With LDA, we obtain for tetragonal K₂CdF₂Cl₂ (space group P4/mmm) a directional harmonic mean hole mass ⟨1/mh*⟩⁻¹ of 0.861 m₀. Calculations on a two-dimensional structure of tungsten molybdenum selenide (WMoSe₄) (+0.5% biaxial strain in its plane) with GLLB-SC yield a directional harmonic mean hole mass ⟨1/mh*⟩⁻¹ of 0.519 m₀. With RPBE, we obtain for tetragonal LuSi₂NbO₈ (space group I4̄m2) a directional harmonic mean hole mass ⟨1/mh*⟩⁻¹ of 3.575 m₀. With BLYP, we obtain for ZrHfSi2O8 (space group Imm2) a directional harmonic mean hole mass ⟨1/mh*⟩⁻¹ of 1.775 m₀. With mBJ, we obtain for rhombohedral lithium niobium sulfide (LiNbS₃) (space group R3c) (+1.5% biaxial strain in the (0001) plane) a directional harmonic mean hole mass ⟨1/mh*⟩⁻¹ of 0.975 m₀. Calculations on trigonal CdZnSeTe (space group P3m1) (+1.5% biaxial strain in the (11-20) plane) with PBE yield a directional harmonic mean hole mass ⟨1/mh*⟩⁻¹ of 0.166 m₀, a strain energy Es of 3.028 meV atom⁻¹ and a direction-averaged in-plane stress σip (positive for tension) of 1.160 GPa. With LDA, we obtain for monoclinic SnSi₅Ge₆ (space group Pm) a directional harmonic mean hole mass ⟨1/mh*⟩⁻¹ of 0.126 m₀. Calculations on trigonal MgZn₇S₆Se₂ (space group P3m1) with r2SCAN+rVV10 yield a directional harmonic mean hole mass ⟨1/mh*⟩⁻¹ of 0.448 m₀. Calculations on monoclinic cadmium zinc oxide (CdZn₅O₆) (space group Cm) (+2.4% biaxial strain in the (100) plane, other dimensions held) with AM05 yield a directional harmonic mean hole mass ⟨1/mh*⟩⁻¹ of 0.360 m₀, a strain energy Es of 12.61 meV atom⁻¹ and a direction-averaged in-plane stress σip (positive for tension) of 6.300 GPa. With SCAN, we obtain for polar orthorhombic hafnium oxide (space group Pca2₁) (+1.6% uniaxial strain along [010], other dimensions held) a directional harmonic mean hole mass ⟨1/mh*⟩⁻¹ of 1.835 m₀. With AM05, we obtain for a two-dimensional structure of Pb₂SSe (remark: doubtful) a directional harmonic mean hole mass ⟨1/mh*⟩⁻¹ of 0.214 m₀. With GFN1-xTB (tight binding), we obtain for hexagonal tungsten disulfide (space group P6₃/mmc) (+1.5% uniaxial strain along [1-100], other dimensions held) a directional harmonic mean hole mass ⟨1/mh*⟩⁻¹ of 0.625 m₀, a strain energy Es of 2.355 meV atom⁻¹ and an axial stress under uniaxial loading (tensile positive) of 2.896 GPa. Measurements on WS2 (single layer, P63/mmc) find a hole mass of 0.4 m_e (monolayer, film, 110 K, ARPES). Calculations on trigonal magnesium cadmium zinc oxide (MgCd₂ZnO₄) (space group P3m1) with r²SCAN yield a directional harmonic mean hole mass ⟨1/mh*⟩⁻¹ of 0.724 m₀. Calculations on SiO2 (space group Ima2) (+1% biaxial strain in the (001) plane) with PBE+D3 (remark: doubtful) yield a directional harmonic mean hole mass ⟨1/mh*⟩⁻¹ of 3.663 m₀. With PBEsol, we obtain for La2YAlO6 (space group C2/m) a directional harmonic mean hole mass ⟨1/mh*⟩⁻¹ of 1.354 m₀. With r²SCAN, we obtain for monoclinic Ga₂GeSiO₇ (space group Cm) (remark: doubtful) a directional harmonic mean hole mass ⟨1/mh*⟩⁻¹ of 2.107 m₀. Calculations on triclinic Zn₄SiGe₃N₈ (space group P1) (-1.2% uniaxial strain along [010]) with r2SCAN+D3(BJ) yield a directional harmonic mean hole mass ⟨1/mh*⟩⁻¹ of 1.260 m₀, a strain energy Es of 1.019 meV atom⁻¹ and an axial stress under uniaxial loading (tensile positive) of -2.348 GPa. Calculations on orthorhombic gallium aluminum arsenide (Ga₂AlAs₃) (space group Imm2) (+2% biaxial strain in the (001) plane, other dimensions held) with PBEsol yield a directional harmonic mean hole mass ⟨1/mh*⟩⁻¹ of 0.093 m₀, a strain energy Es of 8.309 meV atom⁻¹ and a direction-averaged in-plane stress σip (positive for tension) of 2.916 GPa. With r²SCAN, we obtain for rhombohedral Al₅NP₂As₂ (space group R3m) a directional harmonic mean hole mass ⟨1/mh*⟩⁻¹ of 0.335 m₀. With PBE, we obtain for tetragonal PZT 50/50 (space group I4/m) (+3% biaxial strain in the (001) plane) a directional harmonic mean hole mass ⟨1/mh*⟩⁻¹ of 0.651 m₀, a strain energy Es of 19.01 meV atom⁻¹ and a direction-averaged in-plane stress σip (positive for tension) of 7.369 GPa. Calculations on monoclinic Al₁₂As₉SbP₂ (space group Pm) (+2.4% biaxial strain in the (010) plane) with PBE yield a directional harmonic mean hole mass ⟨1/mh*⟩⁻¹ of 0.238 m₀, a strain energy Es of 11.84 meV atom⁻¹ and a direction-averaged in-plane stress σip (positive for tension) of 3.275 GPa. Calculations on orthorhombic sodium lithium chromium oxide (NaLiCrO₄) (space group Cmcm) with PBEsol yield a directional harmonic mean hole mass ⟨1/mh*⟩⁻¹ of 2.893 m₀. With PBE, we obtain for a two-dimensional structure of zirconium tin sulfide (ZrSnS₄) (-1% biaxial strain in its plane) (remark: doubtful: the gap is so narrow that the bands may be inverted) a directional harmonic mean hole mass ⟨1/mh*⟩⁻¹ of 0.328 m₀. With PBE+D3, we obtain for tetragonal zinc tin oxide (ZnSnO₂) (space group P4mm) a directional harmonic mean hole mass ⟨1/mh*⟩⁻¹ of 1.177 m₀. Calculations on monoclinic SnMgSiGeN₄ (space group Cm) (+1% biaxial strain in the (001) plane) with r²SCAN (remark: doubtful) yield a directional harmonic mean hole mass ⟨1/mh*⟩⁻¹ of 0.663 m₀. Calculations on a two-dimensional structure of tungsten molybdenum oxide (WMoO₆) (+1.5% uniaxial strain along a shortest lattice vector) with revTPSS yield a directional harmonic mean hole mass ⟨1/mh*⟩⁻¹ of 1.175 m₀. Calculations on Br2Cl3F3 (space group Cm) (+1.5% biaxial strain in the (001) plane) with PBE+D3(BJ) yield a directional harmonic mean hole mass ⟨1/mh*⟩⁻¹ of 3.415 m₀, a strain energy Es of 0.118 meV atom⁻¹ and a direction-averaged in-plane stress σip (positive for tension) of 0.202 GPa. Calculations on tetragonal Cu₂PbGeS₄ (space group I4̄) (-2.4% biaxial strain in the (001) plane) with r²SCAN yield a directional harmonic mean hole mass ⟨1/mh*⟩⁻¹ of 0.843 m₀, a strain energy Es of 4.681 meV atom⁻¹ and a direction-averaged in-plane stress σip (positive for tension) of -1.482 GPa. Calculations on anhydrite II (calcium sulfate) (-0.8% uniaxial strain along [100]) with PBEsol (remark: doubtful) yield a directional harmonic mean hole mass ⟨1/mh*⟩⁻¹ of 3.414 m₀. With r²SCAN, we obtain for monoclinic Ga₈P₃As₅ (space group P2) a directional harmonic mean hole mass ⟨1/mh*⟩⁻¹ of 0.164 m₀. Calculations on orthorhombic scandium lead niobium oxide (ScPb₂NbO₆) (space group Pmm2) (-3% biaxial strain in the (010) plane) with PBEsol yield a directional harmonic mean hole mass ⟨1/mh*⟩⁻¹ of 0.462 m₀, a strain energy Es of 20.28 meV atom⁻¹ and a direction-averaged in-plane stress σip (positive for tension) of -8.256 GPa. With PBEsol, we obtain for ZrGe2Si3N8 (space group C2) (remark: doubtful) a directional harmonic mean hole mass ⟨1/mh*⟩⁻¹ of 1.772 m₀.